Simulation summary

[GW (G0W0 from PBE)] Ba2ZrSnO6 (space group Fm-3m, cubic), P = 6 GPa: computed VBM–CBM gap = 6.19 eV [experiment: BaZr0.5Sn0.5O3 (alloy, Pm-3m) at ambient pressure: band gap = 4.2 eV (UV-vis diffuse reflectance at room temperature)]
[DFT (LDA)] RbMgF3 (space group Pm-3m, cubic), using the CsMgF3 cell parameters: computed VBM–CBM gap = 6.73 eV
[GW (G0W0 from PBE)] wurtzite ZnO (space group P6_3mc, hexagonal), uniaxially strained by +2% along [0001]: computed VBM–CBM gap = 1.78 eV [experiment: unstrained ZnO (adamantine, P63mc): band gap = 3.3 eV (300 K)]
[DFT-r2SCAN] CsCl-type CsF (space group Pm-3m, cubic): computed VBM–CBM gap = 6.72 eV [experiment: CsF (Fm-3m): band gap = 9.9 eV]